In2Al2AsBi3 (space group P3m1) was studied in vdW-DF3-opt1, where its volume per atom equals 32 Å3/atom. Within MACE-MPA-0 (machine-learned potential), YInO3 (space group Pnma) is found to have a volume per atom of 13 Å3/atom. Measurements on YInO3 (P63cm) find a volume of 13.86 Å³/atom (diffraction). Within SevenNet-l3i5 (machine-learned potential), InZnSc (space group F-43m, cubic) is found to have a volume per atom of 22 Å3/atom. Within LAK, rock-salt ScN ((110) biaxial strain, ε = -3%) is found to have a volume per atom of 11 Å3/atom. Measurements on unstrained ScN (Fm-3m) find a volume of 11.46 Å³/atom (diffraction). Within HSE06 hybrid DFT, InLi2BS4 (space group I-4, tetragonal) is found to have a volume per atom of 19 Å3/atom. Within SevenNet-0 (machine-learned potential), GaCoFeV (space group F-43m, cubic) ((001) biaxial strain, ε = -0.8%) is found to have a volume per atom of 12 Å3/atom. CdO (space group P6_3/mmc, hexagonal) was studied in PET-OMAD-S (machine-learned potential), where its volume per atom equals 15 Å3/atom. Experimentally, CdO (Fm-3m) has a volume of 12.94 Å³/atom (diffraction). BiLi3S4 (space group I-42m, tetragonal) was studied in PET-MAD-S 1.6 (machine-learned potential), where its volume per atom equals 23 Å3/atom. zinc-blende BeSe (space group F-43m) (+1% biaxial strain in the (001) plane) was studied in r2SCAN+rVV10, where its volume per atom equals 17 Å3/atom. HgCd2Mg2Se5 (space group Imm2, orthorhombic) was studied in MACE-MPA-0 (machine-learned potential), where its volume per atom equals 29 Å3/atom. Sb2S2Te (space group R-3m, rhombohedral) was studied in optB86b-vdW, where its volume per atom equals 27 Å3/atom. MgTe (space group R3m, rhombohedral) was studied in DFT-LDA, where its volume per atom equals 32 Å3/atom. In the lab, MgTe (P63mc) shows a volume of 32.42 Å³/atom (diffraction). Cu3Ni (space group C2/m, monoclinic) was studied in PET-OMat-S (machine-learned potential), where its volume per atom equals 11 Å3/atom. WTi5C3 (space group P3m1, trigonal) was studied in HSE06 hybrid DFT, where its volume per atom equals 13 Å3/atom. In2Zn2Zr3Hf (space group I4mm, tetragonal) was studied in HISS, where its volume per atom equals 20 Å3/atom. Within PET-OMat-S (machine-learned potential), SnTa3 (space group Cmcm, orthorhombic) is found to have a volume per atom of 19 Å3/atom. When SnTa3 (Pm-3n) is measured, the volume is 18.36 Å³/atom (diffraction). Within optB88-vdW, NbIO4F2 (space group P1) is found to have a volume per atom of 14 Å3/atom. PtPdSi4 (space group P4/mmm) (at 15 GPa) was studied in MACE-MPA-0 (machine-learned potential) (remark: doubtful: it relaxed to a cell whose proportions differ from the given one's by over 8%), where its volume per atom equals 15 Å3/atom. InCdSbS (space group R3m, rhombohedral) was studied in PET-OMAD-S+D3(BJ) (machine-learned potential), where its volume per atom equals 29 Å3/atom. Within r2SCAN meta-GGA, Pb7Se4Te3 (space group R3m, rhombohedral) is found to have a volume per atom of 32 Å3/atom. Within DFT-LDA, Ti3ZrHf2N6 (space group C2/m, monoclinic) (+1.6% [100] uniaxial strain) is found to have a volume per atom of 10 Å3/atom. LiO4Cl (space group I-42m, tetragonal) was studied in HSE06 hybrid DFT (remark: doubtful: it relaxed to a cell whose proportions differ from the given one's by over 8%), where its volume per atom equals 13 Å3/atom. Experimentally, LiO4Cl (Pnma) has a volume of 11.91 Å³/atom (173 K, diffraction). hexagonal-diamond Ge (space group P63/mmc) (+1.2% biaxial strain in the (11-20) plane) was studied in AM05, where its volume per atom equals 24 Å3/atom. Experimentally, unstrained Ge (Fd-3m) has a volume of 22.63 Å³/atom (298 K, diffraction). Within HSE06 hybrid DFT, Zr3TaC2N2 (space group Cmmm, orthorhombic) is found to have a volume per atom of 12 Å3/atom.